{"formula": "CrOCl", "case": "nanosheet", "xc": "HSE", "electron affinity [eV]": 4.09}
{"formula": "L12 FePt3", "xc": "CHGNet 0.3.0 (machine-learned potential)", "remark": "not the ground state", "volume [Å³/atom]": 14.7, "measured": "volume = 14.42 Å³/atom (diffraction)"}
{"formula": "B4Sb3P", "sg": "P-43m", "xc": "MACE-MPA-0 (machine-learned potential)", "lowest optical phonon at the zone centre (negative if imaginary) [cm⁻¹]": 104.6}
{"formula": "LiPtCd2", "sg": "Fm-3m", "xc": "GGA-PBEsol", "volume [Å³/atom]": 16.7}
{"formula": "FeTi2As2O10", "sg": "P2_1/c", "xc": "r²SCAN", "largest spin moment on one atom [μB]": 3.680}
{"formula": "Cs2BaPbCl6", "sg": "P4/mmm", "xc": "PBE+D3", "hole mass (harmonic mean over directions) [m_e]": 0.367}
{"formula": "TiZrTe4", "sg": "P2/m", "xc": "DFT-LDA", "remark": "doubtful", "density of states within about 0.2 eV of the Fermi level [states/eV per atom]": 0.372}
{"formula": "Hf2SnGeO8", "sg": "Immm", "case": "under 5 GPa", "xc": "GGA-PBE", "volume [Å³/atom]": 11.6}